Simulation summary

According to PBEsol, the (110) surface of TiO2(B) (C2/m) (3.6 Å film) has a surface energy of 0.60 J m-2. As measured, TiO2 (rutile, P42/mnm) has a mean surface energy of 2.2 J/m² (calorimetry). At the rev-vdW-DF2 level, a two-dimensional (2D) nanosheet of Mo2WS3Se3 (Cm) (N = 2 layers) (remark: doubtful) shows an ionization potential (IP) of 5.00 eV. At the PBEsol level, a neutral Cu interstitial in SiGe (C2/m) (under -1% of biaxial strain in the (11-20) plane ({110} on the underlying cubic axes), 36-atom cell, Si-rich) (remark: doubtful) shows a formation energy of 1.38 eV. According to PBEsol, the Ge_Al defect (11-fold site) in Al3NbTi2 (P-3m1) (1 out of 18) has a cell parameter a of 4.508 angstrom, a unit cell dimension c of 5.474 angstrom, a ⟨d⟩ from the doped site to its 11 NNs of 2.814 angstrom and a change in cell volume per atom of -0.220 %. According to LDA, a (100)-oriented InCsSe3 surface (P21/c) (slab thickness = 8.0 Å) (remark: doubtful: it includes the strain energy of another functional's geometry) has a surface energy of 0.13 J m-2. According to HSE06@PBE, a (100)-oriented AlGa4P5 surface (Imm2) (slab thickness = 3.9 Å) has a theoretical direct gap E_g,dir of 2.712 eV. At the RPBE level, the Pb_Al defect (site 2 of 3) in Al3GaN4 (Cm) (biaxial ε_∥ = +2.4% in (001) ∥ {10-11}_hex of the parent lattice, 8.33% Pb-doped) shows a theoretical largest spacing between adjacent energy levels near the Fermi level of 1.731 eV and a theoretical highest occupied to lowest unoccupied eigenvalue gap of 0.000 eV. Measurements on Al0.75Ga0.25N (alloy, wurtzite, P63mc) find a band gap of 5.25 eV (film, 300 K, deep-UV photoluminescence). According to r2SCAN+D3(BJ), Pt3TeSe5 (P3m1) has a cell parameter a of 3.790 angstrom and a unit cell dimension c of 15.50 angstrom. According to PBEsol, a two-dimensional (2D) nanosheet of Sc2SeTe2 (remark: doubtful) has an E_vac − E_CBM of 4.71 eV. At the PBEsol level, rock salt lithium iodide shows a formation energy from the elements of -1.39 eV atom⁻¹. Experimentally, LiI (Fm-3m) has a formation enthalpy of -270.3 kJ/mol (cubic, 298 K). At the PBE+D4 level, zinc-blende InSb (F-43m) (remark: doubtful) shows an isotropic aggregate V_P of 3.373 km/s, a transverse wave speed c_T in a polycrystalline solid of 1.715 km/s and an elastic-constant Debye temperature T_D of 175.0 K. Measurements on it find a longitudinal speed of sound of 3.59 km/s (293 K), a transverse speed of sound of 1.91 km/s (293 K) and a Debye temperature of 206 K (calorimetric). At the HSE06 level, a (010)-oriented AlGa2In2P5 surface (Imm2) (slab thickness = 4.0 Å) shows a theoretical direct gap E_g,dir of 2.492 eV. According to PET-OMat-S (machine-learned potential), the Hg_Cd defect (site 3 of 4) in Cd4SeTe3 (R3m) (1 out of 16) has a ΔE_sub of 0.78 eV. At the MACE-MPA-0 (machine-learned potential) level, the Ge_Sb defect in In3P2Sb (P3m1) (+2% (0001) biaxial strain ({111} of the parent cubic lattice), 1 out of 4 replaced) shows a ΔE_sub of 0.27 eV. At the PBE+D3(BJ) level, a (11-20)-oriented Zn2CdMgS4 surface (P3m1) (slab thickness = 9.8 Å) shows an E_vac − E_CBM of 3.68 eV. According to PET-OMAD-S (machine-learned potential), the V_N^{0} defect (next to 6 Ti) in Ti2HfN3 (P-3m1) (pure-element reservoirs, 24-atom supercell) has a formation energy of 2.86 eV. At the PET-OMAD-S+D3(BJ) (machine-learned potential) level, gamma-GaSe (R3m) shows an atomic volume of 22.9 A^3/atom. As measured, GaSe (P63/mmc) has a volume of 24.13 Å³/atom (diffraction). According to PBE, a (001)-oriented rutile vanadium dioxide surface (P42/mnm) (slab thickness = 5.7 Å) has a surface energy of 0.97 J m-2. At the PBE level, P substituting for Ge (next to 4 Si) in Sn2Si3Ge5 (Imm2) (20% P) shows a theoretical highest occupied to lowest unoccupied eigenvalue gap of 0.000 eV. According to PBE, a (010)-oriented TiHfSi4 surface (Amm2) (slab thickness = 5.4 Å) has a surface energy of 2.01 J m-2. At the SevenNet-l3i5 (machine-learned potential) level, In2ScYN4 (P2/m) shows a B_0 of 176 GPa. At the PBE0@PBE level, a (100)-oriented Cs2Se3 surface (Cmc21) (slab thickness = 8.1 Å) shows an ionization potential (IP) of 5.37 eV. At the PBE level, a (110)-oriented AgLiTe surface (F-43m) (slab thickness = 6.9 Å) shows a theoretical energy band gap of 0.76 eV. At the PBE level, the (10-10) surface of hcp Ru (P63/mmc) (14.1 Å film) shows a DOS within ~0.2 eV of E_F of 1.287 states/eV per atom. At the rev-vdW-DF2 level, ZrHf2Se4Te2 (P3m1) shows a DOS within ~0.4 eV of E_F of 0.212 states/eV per atom. According to EAM (force field), a (11-20)-oriented AuPd surface (R-3m) (slab thickness = 7.1 Å) has a surface energy of 1.43 J m-2. According to PBEsol, 4H hexagonal silver (remark: doubtful) has a DOS within ~0.4 eV of E_F of 0.269 states/eV per atom. According to PBE, N substituting for O (site 2 of 3) in Li2PdP2O7 (Imma) (1 in 14) has a theoretical largest spacing between adjacent energy levels near the Fermi level of 2.593 eV and a theoretical highest occupied to lowest unoccupied eigenvalue gap of 0.000 eV. At the SevenNet-l3i5 (machine-learned potential) level, NiCoB (Fmmm) (remark: without LO-TO splitting) shows a highest optical phonon frequency at Γ of 539 1/cm. According to r²SCAN, NbPbO3 (Pm-3m) has a B_0 of 195 GPa. At the PET-OMat-S (machine-learned potential) level, Bi2O2Se (I4/mmm) shows an atomic volume of 19.1 A^3/atom. Experiment gives Bi2O2Se (I4/mmm) a volume of 18.49 Å³/atom (diffraction). According to PBEsol, the (0001) surface of corundum V2O3 (R-3c) (4.7 Å film) has a surface energy of 1.88 J m-2.